Calculated properties

Cl4 Th1(110) slab in #88, 9.1 Å film; HISS+SOC; calculated smallest direct gap 6.299 eV
CdZnSSe in Pm, (010) surface, 18.1 Å film; vdW-DF-cx; calculated smallest direct gap 1.604 eV [experimental value: Cd0.5Zn0.5S0.5Se0.5 (wurtzite, P63mc): band gap = 2.45 eV (film, 300 K, optical transmission)]
Br6 Ca2 Pb1 in #12, free-standing 2D crystal, 1 layer; r2SCAN+rVV10+SOC; calculated smallest direct gap 3.451 eV
Ac1 Br1 O1(100) slab in #129, 10.7 Å film; HSE12; calculated smallest direct gap 5.075 eV
K2 Nb1 O4 Rb1(100) slab in #121, 14.8 Å film; HISS; calculated smallest direct gap 4.974 eV
Ba2 Ca1 O6 Se1(110) slab in #225, 8.7 Å film; HSE; calculated smallest direct gap 3.213 eV
Ac1 Se2 Tl1(11-20) slab in #166, 11.3 Å film; sX-LDA; calculated smallest direct gap 1.548 eV
Ca1 S5 Sn2(110) slab in #2, 7.7 Å film; GGA-PBEsol; calculated smallest direct gap 0.807 eV
Ba1 O3 Pd1(100) slab in #12, 4.9 Å film; HSE; calculated smallest direct gap 3.511 eV
Ba1 Bi1 Cu1 Se3(010) slab in #11, 4.2 Å film; HSEsol; calculated smallest direct gap 2.297 eV
MgSiPAs in Cc, (010) surface, 4.1 Å film; HISS; calculated smallest direct gap 2.256 eV
Ag1 S1 Sb1(100) slab in #62, 12.3 Å film; HSE12s+SOC; calculated smallest direct gap 1.399 eV
Cu2SiO3 in Cmc21, (110) surface, 4.7 Å film; DFT-LDA; calculated smallest direct gap 1.394 eV
O6 Sn1 Sr2 Zr1(010) slab in #14, 5.8 Å film; r²SCAN; calculated smallest direct gap 3.434 eV
Cd3 S3 Te2 Zn2(010) slab in #8, 4.2 Å film; HSE; calculated smallest direct gap 3.159 eV
Cs2 F6 Pb1(11-20) slab in #164, 12.8 Å film; r²SCAN; calculated smallest direct gap 4.093 eV
monoclinic HfO2 in P21/c, (110) surface, 7.2 Å film; HSE12; calculated smallest direct gap 5.839 eV [experimental value: bulk HfO2 (monoclinic, P21/c): smallest direct gap = 5.61 eV (powder, 300 K, diffuse reflectance)]
Br2 Cl4 Rb2 Zr1(101) slab in #87, 11.9 Å film; GAM; calculated smallest direct gap 3.258 eV [experimental value: bulk Br2 Cl4 Rb2 Zr1 (alloy, Fm-3m): optical gap = 3.78 eV (optical band gap)]
LaPdP in P63/mmc, (11-20) surface, 8.5 Å film; HISS; calculated smallest direct gap 0.781 eV
ordered K1.5Na1.5Bi(11-20) slab in #156, 14.1 Å film; HSEsol; calculated smallest direct gap 0.367 eV
KCuO2, (100) film, about 9 Å thick, with Rb for the outermost K; HISS; calculated smallest direct gap 3.697 eV
Mg1 O3 Zr1(11-20) slab in #148, 8.0 Å film; HSE; calculated smallest direct gap 5.220 eV
Ca1 O3 Zr1 in #63; HSE; calculated smallest direct gap 4.810 eV
Al3 As1 In1 Sb3(010) slab in #8, 6.5 Å film; DFT-LDA; calculated smallest direct gap 0.282 eV
CdHg2Zn2Te5 in R3m, (010) surface, 4.5 Å film; r²SCAN; calculated smallest direct gap 2.099 eV
Cd2ZnSe3 in P3m1, (11-20) surface, 10.5 Å film; PBEsol+D3; calculated smallest direct gap 1.292 eV [experimental value: bulk Cd2ZnSe3 (alloy, P63mc): band gap = 1.99 eV (295 K, photoluminescence)]
Bi1 P1 Sc2(11-20) slab in #166, 3.8 Å film; HISS; calculated smallest direct gap 1.551 eV
In1 Nb1 O3 in #148, free-standing 2D crystal, 2 layers; GW (G0W0 from r2SCAN); calculated smallest direct gap 2.975 eV
O6 Pt2 Sn1 in #12, free-standing 2D crystal, 1 layer; GW (G0W0 from PBEsol); calculated smallest direct gap 4.230 eV
O4 Sn3 Zn1 in #38, free-standing 2D crystal, 2 layers; HISS; calculated smallest direct gap 2.851 eV; hole mass (harmonic mean over directions) 0.861 m_e
ordered Cs0.2Rb0.8I(100) slab in #71, 7.8 Å film; r²SCAN; calculated smallest direct gap 3.889 eV
MgCd3S2Se2 in R3m; r2SCAN+D3(BJ)-ATM; calculated smallest direct gap 1.372 eV